Simulation summary

Within DFT-PBEsol, Rb$_{3}$Sc$_{2}$CrO$_{6}$ (space group R-3m) is found to have a computed minimum direct band gap of 1.80 eV.

LiSrBi (space group Pnma) was studied in r²SCAN+D3, where its density equals 5.94 g/cm3 and its energy above the lowest-energy combination of other phases equals -93 meV/atom.

Within r²SCAN+U+rVV10, MnTiI2Cl2 (space group P-3m1) is found to have a maximum local magnetic moment of 4.56 Bohr magnetons, a μ_0M_s of 0.00 T and a lowest energy among non-FM spin configurations, referenced to FM of -15 meV per magnetic atom.

Within DFT-r2SCAN, Na$_{3}$Ca$_{3}$GaP$_{4}$ (space group P6$_{3}$mc) is found to have a magnetic moment of 0.00 μB/atom.

ordered LiBr$_{0.25}$Cl$_{0.75}$ (space group I-42m) was studied in r²SCANh, where its computed band gap equals 6.93 eV.

trirutile-type NiTa$_{2}$O$_{6}$ was studied in DFT-r2SCAN, where its modulus of rigidity (G) equals 94 GPa and its elastic modulus equals 246 GPa.

YAg$_{2}$BiSe$_{4}$ (space group P3m1) was studied in r²SCAN+rVV10, where its V/N equals 26.6 Å3/atom.

Within DFT-r2SCAN, SrMnP$_{2}$ (space group P2$_{1}$/m) is found to have a V/N of 21.6 Å3/atom.

ErFe2B2 (space group I4/mmm, tetragonal) was studied in DFT-PBE (remark: 4f moments left out), where its magnetic moment equals 0.00 μB/atom.

Within r²SCAN+rVV10, WCl$_{3}$ (space group Pm-3m) is found to have a magnetic moment of 0.00 μB/atom.

Within r²SCAN+rVV10, Rb$_{2}$HfF$_{6}$ (space group P-3m1) is found to have a V/N of 16.5 Å3/atom. Measurements on it find a volume of 17.43 Å³/atom (diffraction).

Within DFT-PBE, ScBe$_{2}$ (space group Fd-3m) is found to have a V/N of 12.9 Å3/atom.

Within r²SCAN+U, K$_{3}$U$_{4}$O$_{13}$ (space group Cmcm) is found to have an E$_{f}$ of -2.98 eV atom⁻¹.

NaGe$_{3}$P$_{3}$ (space group Pmc2$_{1}$) was studied in DFT-PBE, where its E$_{f}$ equals -0.19 eV atom⁻¹.

Within r²SCAN+U, UO$_{2}$(OH) (space group I4/m) is found to have a maximum local magnetic moment of 0.83 Bohr magnetons, a μ_0M_s of 0.00 T and a lowest energy among non-FM spin configurations, referenced to FM of -9.9 meV per magnetic atom.

Within r²SCAN+rVV10, KYZrS$_{4}$ (space group P2$_{1}$/m) is found to have an E$_{f}$ of -2.03 eV atom⁻¹.